Calculated properties

Crystal, Symmetry, Case, Method, Volume [Å³ per atom], lab value
trigonal ZnSnSe, P3m1, -, AM05, 21.8, -
orthorhombic AlSbO4, Cmcm, -, PET-OMAD-S (machine-learned potential), 11.6, -
1T-TaTe2, P-3m1, -, r2SCAN+D3(BJ), 27.2, TaTe2 (C2/m): volume 26.32 Å³/atom (diffraction)
monoclinic Mg2Zn3CdSe2Te4, C2, -, vdW-DF2, 32.0, -
K2NiF4-type Ca2SiO4, I4/mmm, +3% biaxial strain in the (100) plane, rigid-ion Morse (force field), 11.3, unstrained Ca2SiO4 (P21/c): volume 12.32 Å³/atom (diffraction)
cubic Pd2AgZn, Fm-3m, -, MS2, 14.7, -
tetragonal VIr2Rh, P4/mmm, +1% biaxial strain parallel to (110), optB88-vdW, 14.2, -
MgPbTi2O6, Pmm2, -, N12, 12.9, -